{"formula": "tetragonal Mo₅W₂Ta", "sg": "I4/mmm, tetragonal", "xc": "r2SCAN", "average volume per atom [Å^3/atom]": 16}
{"formula": "tetragonal HoAgRb₂F₆", "sg": "I4/m, tetragonal", "xc": "r2SCAN", "magnetic moment per atom [Bohr magnetons per atom]": 0.4}
{"formula": "triclinic C₁₀H₁₆O₅", "sg": "P1, triclinic", "case": "external pressure of 2 GPa", "xc": "vdW-DF-cx", "calculated bandgap [eV]": 5.7}
{"formula": "NiAs-type IrSn", "sg": "P63/mmc", "case": "+0.75% biaxial strain in the (11-20) plane", "xc": "HSE06", "N(E) within ~0.2 eV of E_F [states/eV per atom]": 0.285, "mean Fermi velocity ⟨v_F⟩ [10⁵ m/s]": 10.29, "total energy per atom referenced to zero strain [meV per atom]": 1.261, "direction-averaged in-plane stress σ_ip (positive for tension) [GPa]": 1.487}
{"formula": "trigonal NiIr₂Mo₃Si₃", "sg": "P3m1, trigonal", "xc": "BEEF-vdW", "formation energy [eV/atom]": 0.1}
{"formula": "trigonal Pd₂Fe₇", "sg": "P-3m1, trigonal", "xc": "PBEsol", "magnetic moment per atom [Bohr magnetons per atom]": 2.2}
{"formula": "rhombohedral NiCoGeSi₃", "sg": "R3m, rhombohedral", "xc": "r2SCAN-L", "formation energy [eV/atom]": -0.2}
{"formula": "rhombohedral BiNiO₃ (bismuth nickel oxide)", "sg": "R3m, rhombohedral", "xc": "MS-B86bl", "N(E) within ~0.2 eV of E_F [states/eV per atom]": 0.124, "degree of spin polarisation around E_F [%]": 96.95, "max. atomic spin moment m_s [μ_B]": 1.006, "lab value": "BiNiO3 (P-1): ordered moment 1.76 μB (for Ni, 5 K, neutron powder diffraction)"}
{"formula": "PuSn3", "sg": "Pm-3m", "xc": "PBEsol", "remark": "not the ground state", "N(E) within ~0.2 eV of E_F [states/eV per atom]": 1.856, "mean Fermi velocity ⟨v_F⟩ [10⁵ m/s]": 1.751, "degree of spin polarisation around E_F [%]": 73.24, "VRH shear modulus G [GPa]": 38.69, "isotropic Young's modulus in the Voigt–Reuss–Hill (VRH) scheme [GPa]": 98.10, "single-crystal elastic constant C11 [GPa]": 109.4}
{"formula": "trigonal PtHf₂Zr₂Se₁₀", "sg": "P3m1, trigonal", "case": "+1.5% strain along the [11-20] axis, no transverse cell relaxation", "xc": "r2SCAN+rVV10", "total energy per atom referenced to zero strain [meV per atom]": 2.119, "uniaxial stress σ (positive in tension) [GPa]": 1.886}
{"formula": "triclinic ordered In₀.₅Al₀.₂₅Ga₀.₂₅P₀.₅As₀.₅", "sg": "P1, triclinic", "xc": "HSE06", "density ρ [g cm⁻³]": 4.616, "average nearest-neighbor distance ⟨d_NN⟩ [Å]": 2.449, "lattice parameter a [Å]": 8.165, "b [Å]": 8.178, "c-axis lattice parameter [Å]": 8.181}
{"formula": "KTaF6", "sg": "R-3m", "xc": "HSE06", "optical absorption threshold at 10 per micron [eV]": 8.742, "reflectance at 589 nm [%]": 2.908, "real part of the complex refractive index at 589 nm": 1.411, "optical constant k at λ = 589 nm": 0.000, "real part of the complex refractive index at 193 nm": 1.525, "optical constant k at λ = 193 nm": 0.000}
{"formula": "monoclinic Mg₂Sb₂O₇", "sg": "C2/m, monoclinic", "xc": "optB88-vdW", "directional harmonic mean hole mass ⟨1/m_h*⟩⁻¹ [m0]": 3.362}
{"formula": "orthorhombic TlU₂Se₆", "sg": "Immm, orthorhombic", "case": "(001)-plane biaxial strain: +3.6%", "xc": "PBEsol", "longest U–X distance (X = first-shell neighbor) [Å]": 2.983, "ε_zz (z normal to the (001) plane) [%]": -3.494}
{"formula": "orthorhombic AgAlO₂ (silver aluminum oxide)", "sg": "Pna2₁, orthorhombic", "case": "+1% uniaxial strain parallel to [010]", "xc": "PBEsol", "average volume per atom [Å^3/atom]": 13, "lab value": "unstrained AgAlO2 (Pna21): volume 12.73 Å³/atom (diffraction)"}
{"formula": "tetragonal SnMgCs₂P₂", "sg": "P-4m2, tetragonal", "xc": "PBEsol", "average volume per atom [Å^3/atom]": 42}